Simulation summary

Cu3Ga in P63/mmc, no. 194
functional: PBE
lattice constant a: 5.258 Å
lattice constant c: 4.251 Å

PbSe2SnTe in R3m, no. 160
functional: rev-vdW-DF2
lattice constant a: 4.140 Å
lattice constant c: 29.45 Å
density: 6.970 g/cm³
mean distance to the nearest neighbour: 2.872 Å
mean spacing of the layers: 9.815 Å

CN2Ti3 in P-3m1, no. 164
functional: PBE
lattice constant a: 3.024 Å
lattice constant c: 7.405 Å
density: 5.199 g/cm³
mean distance to the nearest neighbour: 2.127 Å
shortest distance between two atoms: 2.122 Å

HfC (hafnium carbide) in P63mc, no. 186, N_C (4-fold site), 1 out of 16
functional: PBEsol
lattice constant a: 3.717 Å
lattice constant c: 9.920 Å
mean distance from the doped site to its 4 nearest neighbours: 2.131 Å
change in volume per atom: 4.792 %

CdMgS2 in P3m1, no. 156
functional: LDA
lattice constant a: 4.029 Å
lattice constant c: 6.506 Å
density: 3.646 g/cm³
mean distance to the nearest neighbour: 2.443 Å
shortest distance between two atoms: 2.427 Å

AsCd2O7V in Cm, no. 8
functional: LDA
lattice constant a: 6.849 Å
lattice constant b: 8.948 Å
lattice constant c: 4.937 Å

In2GaAlSb4 in P1
functional: r2SCAN
lattice constant a: 4.486 Å
lattice constant b: 7.770 Å
lattice constant c: 7.790 Å

orthorhombic magnesium silicon nitride in Pna21, no. 33
functional: PBE
lattice constant a: 5.313 Å
lattice constant b: 6.501 Å
lattice constant c: 5.031 Å
experimental value: a = 5.282, b = 6.459, c = 4.986 Å (293 K, powder XRD, on the paper's own axes)

ClF3Sr2 in R3m, no. 160
functional: PBE
lattice constant a: 4.175 Å
lattice constant c: 24.71 Å
density: 3.576 g/cm³
mean distance to the nearest neighbour: 2.530 Å
shortest distance between two atoms: 2.390 Å

GeSi in Cm, no. 8
functional: PBEsol
lattice constant a: 9.553 Å
lattice constant b: 3.918 Å
lattice constant c: 15.21 Å
β of the conventional cell: 108.3 °

LaTaO4 in C2/m
functional: PBEsol
lattice constant a: 13.96 Å
lattice constant b: 3.998 Å
lattice constant c: 7.372 Å
density: 6.437 g/cm³
mean distance to the nearest neighbour: 1.999 Å
β of the conventional cell: 105.6 °

InLi2Ni in F-43m, no. 216
functional: PBEsol
lattice constant a: 6.120 Å

Ga5AlP6 in Cm, Si substituting for Ga (site 3 of 3), 6.67% Si
functional: PBEsol
lattice constant a: 6.643 Å
lattice constant b: 11.56 Å
lattice constant c: 6.627 Å
mean distance from the doped site to its 4 nearest neighbours: 2.281 Å
change in volume per atom: -0.743 %

MgSe2Zn, (11-20) surface slab, ≈10-Å-thick layer
functional: PBEsol
lattice constant a: 6.711 Å
lattice constant b: 7.077 Å
mean distance to the nearest neighbour: 2.445 Å
height between the outermost atoms: 8.677 Å

monoclinic hafnia, N_O (4-fold site), 1 out of 16
functional: r2SCAN
lattice constant a: 5.082 Å
lattice constant b: 5.184 Å
lattice constant c: 5.301 Å
mean distance from the doped site to its 4 nearest neighbours: 2.229 Å
change in volume per atom: 0.956 %

Bi4SSb2Te8 in P-1, no. 2, Sn_Bi (next to 2 S and 4 Te), 1 out of 8
functional: r2SCAN+rVV10
lattice constant a: 4.300 Å
lattice constant b: 10.65 Å
lattice constant c: 11.32 Å
mean distance from the doped site to its 6 nearest neighbours: 3.056 Å
change in volume per atom: -1.117 %

MgB2Si2 in Pnnm
functional: PBEsol
lattice constant a: 5.634 Å
lattice constant b: 7.101 Å
lattice constant c: 3.396 Å

BGe2V in P3m1, no. 156
functional: PBEsol
lattice constant a: 3.584 Å
lattice constant c: 5.306 Å
density: 5.823 g/cm³
mean distance to the nearest neighbour: 2.214 Å
shortest distance between two atoms: 2.149 Å

Al2GaN3 in Pmmm, no. 47
functional: PBE
lattice constant a: 2.927 Å
lattice constant b: 4.142 Å
lattice constant c: 8.791 Å

Ru2GeSi in P21
functional: PBE
lattice constant a: 4.807 Å
lattice constant b: 4.816 Å
lattice constant c: 4.824 Å
density: 9.006 g/cm³
mean distance to the nearest neighbour: 2.432 Å
β of the conventional cell: 90.96 °

Co5Fe6Ni in Pmmm, no. 47
functional: PBEsol
lattice constant a: 2.798 Å
lattice constant b: 5.610 Å
lattice constant c: 8.398 Å

MoSe4Ta in P-6m2, no. 187, W_Mo, biaxial ε∥ = -0.75% on (0001), doping level 1/4
functional: PBE+D3(BJ)
lattice constant a: 3.328 Å
lattice constant c: 12.72 Å
mean distance from the doped site to its 6 nearest neighbours: 2.539 Å
change in volume per atom: 0.059 %

HfO8Ti2Zr in Pm, no. 6
functional: PBEsol
lattice constant a: 5.624 Å
lattice constant b: 3.352 Å
lattice constant c: 7.205 Å

MoPt, (100) film, about 9 Å thick ({0001} on the underlying hexagonal axes)
functional: PBE
lattice constant a: 2.749 Å
lattice constant b: 4.968 Å
mean distance to the nearest neighbour: 2.672 Å
height between the outermost atoms: 6.741 Å